| compound | symmetry | case | functional | remark | computed band gap [eV] | observed |
|---|---|---|---|---|---|---|
| Ge2SSe | - | freestanding sheet | PBE0@PBE | - | 1.96 | - |
| MgCdPb2O6 | R3 | - | LDA | - | 0.21 | - |
| rhombohedral vanadium sesquioxide | - | sheared by +4.5% between the [0001] and [1-100] axes | LDA | - | 0.00 | unstrained V2O3 (monoclinic, antiferromagnetic insulator, C2/c): band gap 0.75 eV (single crystal, optical conductivity) |
| rock-salt silver chloride | Fm-3m, No. 225 | +2% biaxial strain in (001), no Poisson relaxation | HSE06@PBE | - | 2.27 | unstrained AgCl (Fm-3m): band gap 3.2 eV (298 K) |
| half-Heusler ScPdSb | F-43m, No. 216 | +0.75% (110) biaxial strain | GW (G0W0@PBE) | - | 0.39 | unstrained ScPdSb (F-43m): band gap 0.23 eV |
| Ga2AlP2As | P3m1, No. 156 | -2% [1-100] uniaxial strain | GGA-PBE | - | 1.20 | - |
| BaCaO2 | P4/mmm, No. 123 | - | GGA-PBE | - | 2.15 | - |
| perovskite KZnF3 | Pm-3m | - | GW (G0W0@PBE) | - | 7.27 | - |
| MgZnF4 | Cmmm | - | GGA-PBE | - | 4.80 | - |
| aluminum tantalate | Cmmm, No. 65 | sheared by +5.4% between the [100] and [001] axes | GW (G0W0@PBE) | - | 3.52 | - |
| AlB2N3 | C2/m, No. 12 | P = 2 GPa | HSE06@PBE | - | 4.25 | - |
| WMoS4 | P-6m2, No. 187 | - | PBE0@PBE | - | 1.94 | WMoS4 (alloy, P63/mmc): band gap 1.4 eV (photoluminescence at ambient conditions) |
| PdAu2Bi | P3m1, No. 156 | P = 8 GPa | revTPSS | - | 0.00 | - |
| Ba2HfZrO6 | P4/mmm | -1% uniaxial strain along [110] | HSE06@PBE | - | 5.12 | - |
| rock-salt SnAs | Fm-3m | at 1 GPa | GGA-PBEsol | - | 0.00 | - |
| cubic CsO4Cl | - | +0.8% (001) biaxial strain | PBE0@PBE | - | 7.95 | - |
| In2Ga3N2As3 | Imm2, No. 44 | +1% [100] uniaxial strain | GGA-PBEsol | - | 0.00 | - |
| Ti3VO8 | P-4m2, No. 115 | P = 5 GPa | GGA-PBEsol | - | 0.00 | - |
| Hg4Zn2Se3Te3 | Pm, No. 6 | +1% (100) biaxial strain | GGA-PBE | - | 0.00 | - |
| WMo3S4Se4 | Pm | -2% biaxial strain in the (001) plane | GFN1-xTB (tight binding) | doubtful: it relaxed to a cell whose proportions differ from the given one's by over 8% | 1.13 | - |
| tantalum pentoxide | Cmmm, No. 65 | input structure: Cmmm, No. 65 | PBE0@PBE | - | 4.63 | Ta2O5 (phase not stated): band gap 3.85 eV (crystalline) |
| MgTiS3 | P1, No. 1 | sheared by +0.75% between the [100] and [010] axes | HSE06 | doubtful: the differences between the cells may be largely numerical noise or rounding | 0.94 | - |
| Al3SbAs2 | P3m1, No. 156 | - | GW (G0W0@PBE) | - | 1.14 | - |
| dimanganese antimonide | P-62m, No. 189 | - | GGA-PBEsol | - | 0.00 | - |
| AlB5N6 | P3m1 | - | GW (G0W0@PBE) | - | 4.74 | - |
| GeSiO4 | F-43m | - | PBE+U | - | 4.04 | - |
| GaB2N2P | P3m1, No. 156 | P = 10 GPa | TASK | - | 0.77 | - |
| Pb2CaI6 | P3m1, No. 156 | +1.5% biaxial strain in (0001), no Poisson relaxation | HSE06@PBE | - | 2.99 | - |
| HfSnS2Te2 | - | freestanding sheet, uniaxially strained in-plane by -1.5%, normal to a shortest lattice vector | GGA-PBEsol | - | 0.00 | - |
| GeWO5 | Pmn2_1, No. 31 | at the lattice parameters of SnWO5 | GGA-PBE | - | 0.00 | - |
| Hg2SSe | P3m1, No. 156 | -3.6% (0001) biaxial strain | HSE06 | - | 0.00 | - |
| ScInN2 | P4/mmm, No. 123 | - | RPBE | - | 0.34 | - |